Computed values

NiIn5 [I4/mcm] by PBEsol => volume 21.7 Å³/atom
LaGaN<sub>2</sub> [P3<sub>1</sub>21], -3.6% uniaxial strain along [0001] by r2SCAN => volume 14.9 Å³/atom
NaInPH [P6<sub>3</sub>mc] by r2SCAN => volume 20.0 Å³/atom
C30H18 [P21/c], at 6 GPa by HSE06+D3 => volume 7.5 Å³/atom; vs expt.: C30H18 (P21/c) at ambient pressure: volume 9.30 Å³/atom (100 K, diffraction)
Cd<sub>5</sub>Zn<sub>2</sub>Se<sub>3</sub>Te<sub>4</sub> [R3m] by Stillinger-Weber (force field) => volume 29.6 Å³/atom
Ta2VCo3 [P63/mmc] by r2SCAN => volume 12.9 Å³/atom
FeS<sub>6</sub>F<sub>2</sub> [P-1], no spin by rev-vdW-DF2 => volume 16.9 Å³/atom
Ag<sub>8</sub>CuBi<sub>3</sub> [P3m1] by MS-B86bl => volume 20.8 Å³/atom